{"compound": "In4Bi3P", "space_group": "P-43m", "method": "BLYP", "E_f [eV atom⁻¹]": -0.1}
{"compound": "Ag2Cu2BiSb", "space_group": "P-4m2", "method": "r2SCAN", "V/N [Å³/atom]": 20}
{"compound": "trigonal ZrSSe", "space_group": "P3m1, no. 156", "system": "at 1.5 GPa", "method": "HSE06+D3(BJ)", "calculated direct band gap [eV]": 1.974}
{"compound": "monoclinic BaSrBiTaO₆", "space_group": "Cm, no. 8", "method": "r2SCAN", "V/N [Å³/atom]": 15}
{"compound": "MgCl2", "space_group": "I-42d", "method": "r2SCAN", "remark": "doubtful: it relaxed to a cell whose proportions differ from the given one's by over 8%", "V/N [Å³/atom]": 29, "observed": "MgCl2 (P-3m1): volume = 22.68 Å³/atom (diffraction)"}
{"compound": "tetragonal TiAuAg₂", "space_group": "I4/mmm, no. 139", "method": "PET-OMat-S (machine-learned potential)", "lowest optical-branch frequency at the BZ center (negative for an imaginary mode) [cm-1]": 101.7}
{"compound": "Pd3Cu", "space_group": "P63/mmc", "method": "HSEsol+SOC", "V/N [Å³/atom]": 14}
{"compound": "Zn2SnSe2S2", "space_group": "C2", "method": "PBEsol", "conduction-band effective mass [m₀]": 0.16}
{"compound": "rhombohedral B₅PAs₃Sb", "space_group": "R3m, no. 160", "method": "PBEsol", "total (electronic + ionic) dielectric constant": 10}
{"compound": "β-WO₃", "space_group": "Pbcn, no. 60", "system": "+1% uniaxial strain along [100], other dimensions held", "method": "DSH", "calculated direct band gap [eV]": 3.633, "observed": "unstrained WO3 (P21/c): smallest direct gap = 3.5 eV (direct optical gap, photoelectrochemical)"}
{"compound": "trigonal Hf₅FeS₆", "space_group": "P3̄1m, no. 162", "method": "HSE06", "remark": "not the ground state; doubtful: the cell and its end members may not have kept one structure", "enthalpy of mixing ΔH_mix from the P63/mmc end members HfS and FeS [meV/atom]": -49.21}
{"compound": "Cd4HgSeTe4", "space_group": "Imm2", "method": "r2SCAN+D3(BJ)", "calculated bandgap energy [eV]": 0.6}
{"compound": "tetragonal YPt₅As", "space_group": "P4/mmm, no. 123", "method": "vdW-DF3-opt2", "remark": "doubtful: it includes the strain energy of another functional's geometry", "E_f [eV atom⁻¹]": -0.7}
{"compound": "β-WB", "space_group": "Cmcm, no. 63", "method": "r2SCAN", "remark": "without LO-TO splitting", "highest optical phonon frequency at Γ [cm-1]": 668}
{"compound": "tetragonal SrAuIn₂Ge", "space_group": "I4mm, no. 107", "method": "HSE06", "electronic density of states near the Fermi level (within about 0.2 eV) [states/eV per atom]": 0.216}
{"compound": "trigonal LaAuAs", "space_group": "P3m1, no. 156", "method": "RPA@r2SCAN", "remark": "doubtful: it includes the strain energy of another functional's geometry", "E_f [eV atom⁻¹]": -1.0}